{"formula": "1T-HfS2", "sg": "P-3m1", "case": "+0.75% biaxial strain in the (0001) plane", "xc": "r2SCAN+D3(BJ)", "remark": "without LO-TO splitting", "highest phonon wavenumber at q = 0 (without LO–TO splitting) [cm^-1]": 335, "observed": "unstrained HfS2 (1T, P-3m1): highest zone-centre phonon = 337.4 cm⁻¹ (single crystal, 300 K, Raman scattering)"}
{"formula": "YCdNS", "sg": "R-3m", "xc": "r2SCAN+D3(BJ)", "remark": "without LO-TO splitting", "highest phonon wavenumber at q = 0 (without LO–TO splitting) [cm^-1]": 347}
{"formula": "VWNbC3", "sg": "Amm2", "xc": "PET-MAD-S 1.6 (machine-learned potential)", "remark": "without LO-TO splitting", "highest phonon wavenumber at q = 0 (without LO–TO splitting) [cm^-1]": 605}
{"formula": "BaCa2S3", "sg": "Immm", "xc": "HSE06 hybrid DFT", "remark": "without LO-TO splitting", "highest phonon wavenumber at q = 0 (without LO–TO splitting) [cm^-1]": 250}
{"formula": "TiSiSb", "sg": "P4/nmm", "xc": "PET-MAD-S 1.6 (machine-learned potential)", "remark": "without LO-TO splitting", "highest phonon wavenumber at q = 0 (without LO–TO splitting) [cm^-1]": 328}
{"formula": "Rh5Ti", "sg": "Cmmm", "case": "uniaxial strain ∥ [001]: -2%", "xc": "PET-MAD-S 1.6 (machine-learned potential)", "remark": "without LO-TO splitting", "highest phonon wavenumber at q = 0 (without LO–TO splitting) [cm^-1]": 243}
{"formula": "TiOs2Si", "sg": "Fm-3m", "xc": "HSE06 hybrid DFT", "remark": "without LO-TO splitting", "highest phonon wavenumber at q = 0 (without LO–TO splitting) [cm^-1]": 318}
{"formula": "Al5Ir", "sg": "Pmmm", "case": "under biaxial strain of +1.6% in the (010) plane", "xc": "DFT (PBEsol)", "remark": "without LO-TO splitting", "highest phonon wavenumber at q = 0 (without LO–TO splitting) [cm^-1]": 392}
{"formula": "CV2", "sg": "P-3m1", "case": "shear strain of +1.8% between the [0001] and [1-100] directions", "xc": "MACE-MPA-0 (machine-learned potential)", "remark": "without LO-TO splitting", "highest phonon wavenumber at q = 0 (without LO–TO splitting) [cm^-1]": 560}
{"formula": "Ba6SnS8", "sg": "Fm-3m", "xc": "DFT (PBEsol)", "remark": "without LO-TO splitting", "highest phonon wavenumber at q = 0 (without LO–TO splitting) [cm^-1]": 239}
{"formula": "Sc2SbSe", "sg": "R-3m", "xc": "PET-OMat-S (machine-learned potential)", "remark": "without LO-TO splitting", "highest phonon wavenumber at q = 0 (without LO–TO splitting) [cm^-1]": 225}
{"formula": "PtCs2Cl2Br2", "sg": "Pmm2", "case": "biaxially strained by -3% in the (001) plane, cell otherwise fixed", "xc": "r2SCAN meta-GGA", "remark": "without LO-TO splitting", "highest phonon wavenumber at q = 0 (without LO–TO splitting) [cm^-1]": 303}
{"formula": "PbZn4S3Se2", "sg": "C2/m", "xc": "PET-MAD-S 1.6 (machine-learned potential)", "remark": "without LO-TO splitting", "highest phonon wavenumber at q = 0 (without LO–TO splitting) [cm^-1]": 315}
{"formula": "Pt2MgBaO6", "sg": "Amm2", "xc": "DFT (PBEsol)", "remark": "without LO-TO splitting", "highest phonon wavenumber at q = 0 (without LO–TO splitting) [cm^-1]": 703}
{"formula": "Cd3LiNaO4", "sg": "Cm", "xc": "DFT (PBEsol)", "remark": "without LO-TO splitting", "highest phonon wavenumber at q = 0 (without LO–TO splitting) [cm^-1]": 533}
{"formula": "ordered PbSi0.25Ge0.75", "sg": "P3m1", "case": "under biaxial strain of -1.5% in the (10-10) plane", "xc": "r2SCAN meta-GGA", "remark": "without LO-TO splitting", "highest phonon wavenumber at q = 0 (without LO–TO splitting) [cm^-1]": 341}
{"formula": "Cu2GeSSe2", "sg": "Cmc2_1", "xc": "PET-OMat-S (machine-learned potential)", "remark": "without LO-TO splitting", "highest phonon wavenumber at q = 0 (without LO–TO splitting) [cm^-1]": 300}
{"formula": "LuVO4", "sg": "P2/c", "xc": "DFT (PBEsol)", "remark": "without LO-TO splitting", "highest phonon wavenumber at q = 0 (without LO–TO splitting) [cm^-1]": 835, "observed": "LuVO4 (I41/amd): highest zone-centre phonon = 901 cm⁻¹ (Raman)"}
{"formula": "PtSn2S4Se2", "sg": "C2/m", "case": "under biaxial strain of +0.5% in the (100) plane", "xc": "rVV10", "remark": "without LO-TO splitting", "highest phonon wavenumber at q = 0 (without LO–TO splitting) [cm^-1]": 298}
{"formula": "ZnCuLa2Si2", "sg": "P-6m2", "xc": "DFT (PBEsol)", "remark": "without LO-TO splitting", "highest phonon wavenumber at q = 0 (without LO–TO splitting) [cm^-1]": 330}
{"formula": "InAu2Pt", "sg": "I-4m2", "xc": "SevenNet-0 (machine-learned potential)", "remark": "without LO-TO splitting", "highest phonon wavenumber at q = 0 (without LO–TO splitting) [cm^-1]": 120}
{"formula": "Ca5SrS6", "sg": "C2/m", "xc": "r2SCAN meta-GGA", "remark": "without LO-TO splitting", "highest phonon wavenumber at q = 0 (without LO–TO splitting) [cm^-1]": 272}
{"formula": "YSi2NbO8", "sg": "I-4m2", "xc": "DFT (PBEsol)", "remark": "without LO-TO splitting", "highest phonon wavenumber at q = 0 (without LO–TO splitting) [cm^-1]": 1049}
{"formula": "SrSiO3", "sg": "R-3", "xc": "PET-OMat-S (machine-learned potential)", "remark": "without LO-TO splitting", "highest phonon wavenumber at q = 0 (without LO–TO splitting) [cm^-1]": 756}